First-principles data

Pt5NiGe3 [Amm2] by PBEsol+DMFT → long-time d-shell moment in the paramagnet (maximum over sites) 0.046 Bohr magnetons, largest equal-time local magnetic moment of any d shell 0.964 Bohr magnetons, quasi-particle mass in units of the bare band mass 1.085
Pd2Cu3In2 [C2/m] by DFT-r2SCAN (remark: without LO-TO splitting) → maximum zone-center phonon frequency (no LO-TO splitting) 198 1/cm
Li2MgCdSb2 [P-4m2] by MACE-MPA-0+D3(BJ) (machine-learned potential) → cell volume per atom 23 Å³/atom
PbSiP2 [I-42d] by DFT-r2SCAN → cell parameter a 6.689 Å, unit cell dimension c 8.096 Å, volumetric mass density 5.450 g/cm^3, mean NN distance 2.426 Å
Ga5AlP4Sb2 [P3m1] by DFT-PBEsol → cell volume per atom 23 Å³/atom
ordered W0.75Mo0.25O3 [I4mm], +2.4% axial strain in the [100] direction by LAK → median of the energy distribution of optical transitions 4.730 eV, ΔE vs. the undeformed cell 10.92 meV/atom, stress along the uniaxial loading direction (positive for tension) 10.60 GPa
Pb7Se3Te4 [R-3m], +1.6% axial strain in the [0001] direction by DFT-r2SCAN → strain averaged over the two transverse directions -0.530 %
Ag10AlCd [C2/m], -2.25% biaxial (010) strain at constant perpendicular cell length by PET-OMAD-S (machine-learned potential) → ΔE vs. the undeformed cell 14.02 meV/atom, average in-plane stress (σ_xx + σ_yy)/2 (tensile > 0) -6.395 GPa
CsBi2 [Fd-3m] by DFT (LDA) → bulk elastic modulus 35 GPa
CTe2 [P42/mnm], at 1.5 GPa by MS2 → theoretical smallest valence-to-conduction band gap at the same k-point 1.252 eV
TaW3S5Te3 [P3m1], -1.5% equibiaxial strain in (0001) by r2SCAN+D3(BJ) → cell parameter a 3.289 Å, unit cell dimension c 26.07 Å, volumetric mass density 8.672 g/cm^3, mean NN distance 2.496 Å, shortest Ta–neighbor distance in the first coordination shell 2.455 Å, longest Ta bond length in the first coordination shell 2.462 Å
BiTeSe3 [P21/m], P = 0.5 GPa by DFT-r2SCAN → cell parameter a 6.955 Å, b 4.345 Å, unit cell dimension c 10.59 Å, volumetric mass density 6.027 g/cm^3, mean NN distance 2.728 Å, shortest Se–neighbor distance in the first coordination shell 2.464 Å
TaMoW6 [Cmmm] by PET-OMat-S (machine-learned potential) → bulk elastic modulus 276 GPa
Co3Pt5 [P4/mmm] by PET-OMat-S (machine-learned potential) (remark: without LO-TO splitting) → maximum zone-center phonon frequency (no LO-TO splitting) 238 1/cm
Cu4FeAl5 [P4/mmm] by MACE-MPA-0 (machine-learned potential) → cell volume per atom 13 Å³/atom
MoS2 [P63mc], using the VS2 cell parameters by TPSS → theoretical energy gap 0.0 eV
Tl2NbO3F [I4mm], -1.5% uniaxial strain along [100] by LAK → cell volume per atom 18 Å³/atom
In2GeO2 [I4/mmm] by BEEF-vdW (remark: doubtful: it relaxed to a cell whose proportions differ from the given one's by over 8%) → cell volume per atom 18 Å³/atom
Cr2ZnGa [I4/mmm] by DFT-PBEsol (remark: doubtful) → speed of sound (longitudinal, polycrystalline) 4.548 km s⁻¹, v_t (polycrystal) 2.344 km s⁻¹, θ_D^el 332.5 K
NaSbO3 [Cmcm], -1% axial strain in the [010] direction by DFT-PBEsol → cell volume per atom 12 Å³/atom [expt.: unstrained NaSbO3 (R-3): volume = 12.92 Å³/atom (diffraction)]
PbBeZn2Se4 [P3m1] by WC (remark: doubtful: it includes the strain energy of another functional's geometry) → formation energy per atom -0.5 eV/atom
Cu2AgIn4 [R-3m] by MACE-MPA-0 (machine-learned potential) (remark: without LO-TO splitting) → maximum zone-center phonon frequency (no LO-TO splitting) 163 1/cm
ordered Sn0.25Ge0.75 [I-42d] by DFT-r2SCAN → cell parameter a 5.908 Å, unit cell dimension c 11.75 Å, volumetric mass density 5.450 g/cm^3, mean NN distance 2.514 Å
Si2H8NO2P [P21/c] by DFT (LDA) (remark: doubtful) → reciprocal of the direction-averaged inverse hole effective mass 4.646 mₑ
Be3PbS4 [P-43m] by DFT-PBEsol → static ε_r 11
YC [P63/mmc] by RPA@r2SCAN → formation energy per atom 0.1 eV/atom
C10H7N3 [P-1], +1.2% equibiaxial strain in (010) by HSE12s → theoretical energy gap 3.1 eV
In2SnBr2I4 [C2/m] by DFT-HSE06 → formation energy per atom -0.6 eV/atom
SrLa2NbO6 [R-3] by SevenNet-l3i5 (machine-learned potential) → formation energy per atom -3.0 eV/atom
Cs3CrO8 [I-42m] by DFT-PBEsol → reflectance at 589 nm 13.41 %, optical constant n at 589 nm 2.154, k (589 nm) 0.056, optical constant n at 193 nm 1.764, k (193 nm) 0.476
Ga4N3P [Amm2] by GFN1-xTB (tight binding) → VRH shear modulus G 42.34 GPa, E_VRH 108.4 GPa, VRH Poisson's ratio 0.280, empirically predicted hardness H_V 6.393 GPa, speed of sound (longitudinal, polycrystalline) 5.415 km s⁻¹, v_t (polycrystal) 2.992 km s⁻¹
ScInS2 [P63/mmc], -0.5% biaxial strain in the (10-10) plane by MGGAC → effective mass of electrons 0.41 mₑ